| Formula | Space group | System | Functional | Result | experiment |
|---|---|---|---|---|---|
| orthorhombic Fe$_2$MnSn | Cmcm | - | DFT-r2SCAN | formation energy 0.05 eV per atom | - |
| rhombohedral Ni$_2$GeTe(10-11) | R3m | slab: large | DFT-r2SCAN | adsorption energy of F by r2SCAN -0.67 eV | - |
| triclinic KCa$_6$O$_6$(O$_2$) | P-1 | - | DFT-r2SCAN | calculated band gap 0.43 eV | - |
| trigonal Ac$_2$Ti$_3$O$_9$ | P-3m1 | - | the study of doping limits (r2SCAN, against HSE06's band edges) | p-type doping limit above the valence-band top 2.28 eV | - |
| rhombohedral Sc$_3$Ta$_2$Pb$_2$B$_8$ | R-3m | - | DFT-r2SCAN | formation energy -0.75 eV per atom | - |
| monoclinic Ni$_2$GaSi | P2$_1$/m | - | DFT-PBEsol | formation energy -0.48 eV per atom | - |
| orthorhombic Cd$_5$(SH)$_2$S$_3$BrCl | Cmc2$_1$ | - | HSE06+D3 | calculated band gap 2.88 eV | - |
| monoclinic Ti$_3$Re$_{23}$Si$_3$ | Cm | - | DFT-r2SCAN | formation energy -0.21 eV per atom | - |
| HgZn4Ga16Ge3As24 | P2 | (100) surface | DFT-r2SCAN | surface energy 0.68 J/m² | - |
| ZnSiSe | Pmn21 | - | DFT-r2SCAN | density 4.36 g/cm³; energy above competing phases 93 meV/atom; cohesive energy 3.36 eV/atom | - |
| tetragonal Ni$_8$Cd$_2$Zn$_5$Al$_2$ | I4/mmm | - | DFT-r2SCAN | formation energy -0.30 eV per atom | - |
| cubic Ga$_5$Pu$_3$O$_{12}$ | Ia-3d | - | DFT-r2SCAN | density 8.62 g/cm³; cohesive energy 5.53 eV/atom | - |
| CaMgGe2O6 | C2/c | - | DFT-r2SCAN | volume 11.9 Å³ per atom | - |
| monoclinic Mg$_6$ScZr$_5$N$_{12}$ | P2/m | - | DFT-r2SCAN | bulk modulus 186 GPa | - |
| monoclinic BaCuGe(110) | C2/m | - | DFT-r2SCAN | work function 2.35 eV | - |
| rhombohedral Cs$_8$ThPt$_6$ | R-3 | - | r2SCAN+rVV10 | density 7.44 g/cm³; energy above competing phases 168 meV/atom; cohesive energy 3.50 eV/atom | - |
| tetragonal Ag$_2$MgO$_4$ | I4$_1$/amd | - | DFT-r2SCAN | volume 13.4 Å³ per atom | - |
| Mg2Rh2Hg | Cmcm | - | DFT (LDA) | density 9.84 g/cm³; states at Fermi level 0.45 per eV per atom | - |
| orthorhombic Na$_3$LaH$_2$O$_2$ | Pmma | - | PBEsol, at the ground state's structure | estimated depth of Ce³⁺'s 5d level below the conduction band 0.25 eV | - |
| CaBiZnO2(AsO4) | P2_1/c | - | DFT-r2SCAN | density 5.62 g/cm³; cohesive energy 4.49 eV/atom | - |
| tetragonal Li$_6$CaTe$_4$ | P4$_2$/nmc | - | DFT-r2SCAN | distance from the electrons' edge to the other spin's 0.00 eV; electrons' distance to the next band at their edge 0.04 eV; holes' least distance to the next band, among the states near their edge 0.00 eV; hole mass in the lightest direction 1.52 mₑ; hole mass in the heaviest direction 2.08 mₑ; distance from the holes' edge to the other spin's 0.00 eV | - |
| BaHgTe2 | Pca21 | - | r2SCAN+rVV10 | net magnetic moment 0.00 μB per atom | - |
| CaLaN3 | Cm | (10-1) surface | DFT-r2SCAN | surface energy 0.68 J/m² | - |
| scheelite-type HfSiO$_4$ | I4$_1$/a | - | HSEsol | volume 9.5 Å³ per atom | HfSiO4 (I41/amd): volume = 10.73 Å³/atom (diffraction) |
| tetragonal ordered Ba$_{0.25}$Sr$_{0.75}$TiO$_3$ | I4mm | - | DFT-HSE06 | complexity factor of the electrons in HSE06 2.1; electron mass in HSE06, in the lightest direction 0.44 mₑ; electron mass in HSE06, in the heaviest direction 7.35 mₑ; least vertical distance from the electrons' band to the next, near its edge, in HSE06 0.23 eV; assured complexity factor of the electrons in HSE06 2.1; assured density-of-states mass of the electrons in HSE06 1.06 mₑ | - |
| monoclinic NaGdBr$_4$ | P2/c | - | DFT-r2SCAN | largest atomic moment 6.96 μB; magnetisation 0.00 T; lead of parallel spins over the best other order -1 meV per magnetic atom | - |
| NiAs-type NiTe | P63/mmc | - | DFT-r2SCAN | volume 18.3 Å³ per atom | volume = 18.15 Å³/atom (diffraction) |
| monoclinic LiLa$_2$YTa$_2$O$_8$F$_4$ | C2/c | - | DFT-HSE06 | calculated band gap 6.16 eV | - |
| HgZnGe2P4 | I-4 | - | DFT-HSE06 | calculated band gap 1.77 eV | - |
| monoclinic Al$_3$SbBr$_6$ | P2$_1$ | - | DFT-HSE06 | calculated band gap 4.23 eV | - |
| hexagonal Cd$_2$Ti$_4$N$_3$ | P-6m2 | - | DFT-r2SCAN | density 6.64 g/cm³; energy above competing phases 14 meV/atom; cohesive energy 5.28 eV/atom; states at Fermi level 0.49 per eV per atom | - |
| rhombohedral Mg$_3$TeO$_6$ | R3 | - | DFT-HSE06 | calculated least direct gap 5.15 eV | - |